Computed values

compound	symmetry	case	method	remark	result	experiment
Zr2CS	R3m	-	OFR2	-	calculated energy gap 0.00 eV	Zr2CS (211 MAX phase, hexagonal, P63/mmc): band gap = 0 eV (metallic, no gap)
Zr2CdN	Cmcm	-	rev-vdW-DF2	doubtful: it includes the strain energy of another functional's geometry	E_f -1.13 eV/atom	-
RbLi2Sb	R-3m	-	hybrid DFT (HSE06)	-	average volume per atom 30.0 Å³/atom	-
Tl2ZrF6	P-3m1	under an applied pressure of 7.5 GPa	hybrid DFT (HSE06)	-	calculated energy gap 5.66 eV	-
MnGa4	Im-3m	under an applied pressure of 8 GPa	rSCAN	-	average volume per atom 16.0 Å³/atom	-
Ba2AuSb	Fm-3m	-	DFT (r2SCAN)	-	nearest-neighbor distance averaged over all atoms 3.579 Å; lattice parameter a 8.265 Å; mean Ba-site bond distance (CN = 8) 3.579 Å	-
Ta3Cu	Cmmm	-	hybrid DFT (HSE06)	doubtful: it includes the strain energy of another functional's geometry	E_f 0.09 eV/atom	-
Sc2InN3	Immm	-	DFT (PBEsol)	-	average volume per atom 11.7 Å³/atom	-